1. columbite-type SnO<sub>2</sub>, uniaxial strain ε = -1.2% along [001]: HSE theoretical smallest direct gap 3.254 eV, median ħω of optical transitions 11.22 eV, strain energy E<sub>s</sub> 1.394 meV atom⁻¹, uniaxial stress σ (positive in tension) -2.959 GPa; vs experimental value: SnO2 (Pbcn): band gap = 3.74 eV (film, optical transmission)
2. MgCd<sub>4</sub>Se<sub>5</sub> (magnesium cadmium selenide) in #82: GGA-PBEsol softest optical mode frequency at q = 0 (negative if unstable) 45.35 cm-1
3. RaSrCaFeS<sub>6</sub> in #216, spin polarisation off: GGA-PBEsol theoretical energy gap 0.0 eV
4. intermetallic Li<sub>7</sub>Pt<sub>2</sub> in #162: HSE (remark: without LO-TO splitting) highest-frequency Γ mode without LO–TO splitting 439 cm-1
5. C3S8 in P-1, at 3 GPa: rVV10 average volume per atom 18 Å3/atom; vs experimental value: C3S8 (P-1) at ambient pressure: volume = 20.98 Å³/atom (diffraction)
6. PdAl<sub>2</sub>F<sub>5</sub> (palladium aluminum fluoride) in #123: SevenNet-l3i5 (machine-learned potential) heat of formation -1.2 eV atom⁻¹
7. Ba2CoZnO2S2 in P3m1: CHGNet 0.3.0 (machine-learned potential) c<sub>44</sub> 9.52 GPa, ν<sub>VRH</sub> 0.418, longitudinal sound speed in the polycrystalline material 3.590 km s⁻¹, transverse sound velocity v<sub>t</sub> of the polycrystalline aggregate 1.344 km s⁻¹, Debye temperature (elastic) 162.5 K
8. intermetallic TiNb<sub>11</sub> in #65, uniaxial strain ε = -1% along [100]: r2SCAN+SOC theoretical energy gap 0.0 eV
9. Pt5SnSb in P4/mmm, at 3 GPa: SevenNet-l3i5 (machine-learned potential) average volume per atom 18 Å3/atom
10. monoclinic TbHO<sub>2</sub>: GGA-PBEsol a-axis lattice constant 4.287 angstrom, cell parameter along the b axis 3.634 angstrom, c-axis length 5.973 angstrom, density ρ 7.230 g/cm^3, mean nearest-neighbour distance 1.623 angstrom, β angle of the conventional unit cell 108.6 deg; vs experimental value: a = 6.04, b = 3.69, c = 4.33 Å (X-ray diffraction, on the paper's own axes), density = 6980 kg/m³ (monoclinic)
11. L12 Ni3Sn in Pm-3m, +1% biaxial strain in the (001) plane: OFR2 average volume per atom 13 Å3/atom; vs experimental value: unstrained Ni3Sn (Pm-3m): volume = 13.03 Å³/atom (diffraction)
12. intermetallic Fe<sub>3</sub>Pd<sub>3</sub>Co<sub>2</sub> in #47: SevenNet-0 (machine-learned potential) (remark: doubtful: it relaxed to a cell whose proportions differ from the given one's by over 8%; without LO-TO splitting) highest-frequency Γ mode without LO–TO splitting 255 cm-1
13. ordered K0.5Rb2.5CuBr2 in C2/m, same cell size and shape as KRb5Au2Br4: GGA-PBEsol G<sub>H</sub> 6.02 GPa, Hill Young's modulus E<sub>H</sub> 15.49 GPa, ν<sub>VRH</sub> 0.287, longitudinal sound speed in the polycrystalline material 2.511 km s⁻¹, transverse sound velocity v<sub>t</sub> of the polycrystalline aggregate 1.371 km s⁻¹
14. Ga<sub>4</sub>As<sub>3</sub>Bi in #215, +4.5% shear, axes [001] and [110]: LDA (VWN) theoretical energy gap 0.0 eV
15. beta-O in #166: TPSSh magnetic moment 1.0 Bohr magnetons per atom
16. TiS<sub>2</sub> (titanium sulfide), 2D slab: LDA average in-plane Young's modulus Y<sub>2D</sub> 86.35 N/m
17. H4CuO2Cl2 in Pmna: TASK (remark: doubtful) effective mass of electrons 3.24 m_0
18. MgMn<sub>4</sub>S<sub>3</sub>Se<sub>2</sub> in #160: MACE-MPA-0 (machine-learned potential) (remark: not the ground state; without LO-TO splitting) highest-frequency Γ mode without LO–TO splitting 312 cm-1
19. V<sub>4</sub>Fe<sub>2</sub>NiPtSn<sub>4</sub> in #82, with the lattice vectors of Nb<sub>4</sub>Fe<sub>2</sub>NiPtSn<sub>4</sub>: MACE-MPA-0 (machine-learned potential) G<sub>H</sub> 29.36 GPa, Hill Young's modulus E<sub>H</sub> 79.65 GPa, c<sub>11</sub> 143.4 GPa, c<sub>12</sub> 68.26 GPa, c<sub>13</sub> 62.18 GPa, c<sub>33</sub> 161.5 GPa
20. Al in #225, +1.12% shear, axes [001] and [110]: HSE density of electronic states g(E) within roughly 0.2 eV on either side of the Fermi level 0.348 states/eV per atom, mean carrier speed at the Fermi energy 15.91 10⁵ m/s
21. antiperovskite Co<sub>4</sub>N, under biaxial strain of +2.25% in the (001) plane, other dimensions fixed: GAM density of electronic states g(E) within roughly 0.2 eV on either side of the Fermi level 1.359 states/eV per atom, DOS spin polarization near E<sub>F</sub> -88.87 %, max. atomic spin moment m<sub>s</sub> 2.032 μB, strain energy E<sub>s</sub> 13.36 meV atom⁻¹, average in-plane stress (σ<sub>xx</sub> + σ<sub>yy</sub>)/2 (tensile > 0) 8.861 GPa; vs experimental value: Co4N (Pm-3m): ordered moment = 1.75 μB (film, for Co, 17 K, polarised neutron reflectivity at 0.5 T)
22. NaLiZnTe2 in I-4m2: LDA (remark: doubtful: the cell is unstable against strain in DFT) c<sub>11</sub> 72.54 GPa, c<sub>12</sub> 8.99 GPa, c<sub>13</sub> 15.87 GPa, c<sub>33</sub> 73.72 GPa, c<sub>44</sub> -8.87 GPa
23. Sr2CoGe in R3m, -2% uniaxial strain along [0001]: HSE (remark: doubtful) mean carrier speed at the Fermi energy 3.765 10⁵ m/s
24. Co2Ni2Cu3 in Imm2: MACE-MPA-0 (machine-learned potential) G<sub>H</sub> 75.43 GPa, Hill Young's modulus E<sub>H</sub> 196.7 GPa, ν<sub>VRH</sub> 0.304, longitudinal sound speed in the polycrystalline material 5.489 km s⁻¹, transverse sound velocity v<sub>t</sub> of the polycrystalline aggregate 2.913 km s⁻¹, Debye temperature (elastic) 431.1 K
25. PtNi2Ge4 in R-3m, +1.2% biaxial strain in the (0001) plane: optPBE-vdW density of electronic states g(E) within roughly 0.2 eV on either side of the Fermi level 0.381 states/eV per atom, strain energy E<sub>s</sub> 2.855 meV atom⁻¹, average in-plane stress (σ<sub>xx</sub> + σ<sub>yy</sub>)/2 (tensile > 0) 2.478 GPa
26. intermetallic YTiPt<sub>2</sub> in #123: PET-OMAD-S (machine-learned potential) softest optical mode frequency at q = 0 (negative if unstable) 72.41 cm-1
27. rock-salt CdO, uniaxial ε_[001] = +2.25%, ε<sub>⊥</sub> = 0: LDA strain energy E<sub>s</sub> 4.065 meV atom⁻¹, uniaxial stress σ (positive in tension) 4.690 GPa
28. Ba2AlSiP in P21/m: r²SCAN average of the 2 shortest interatomic distances from the Si site 2.524 angstrom
29. Co2PtNi in P4/mmm, -2.4% biaxial strain in the (001) plane: PBEsol+SOC magnetic moment 1.1 Bohr magnetons per atom
30. Zr4FeNiSb2 in Pm: N12 heat of formation -0.7 eV atom⁻¹
31. Ag<sub>2</sub>TeCl<sub>6</sub> in #148, ordering with R3 symmetry, 67% of pairs unlike: HSE06+D3(BJ) theoretical energy gap 3.5 eV
32. intermetallic Ca<sub>3</sub>MgZn<sub>3</sub> in #44: LDA theoretical energy gap 0.0 eV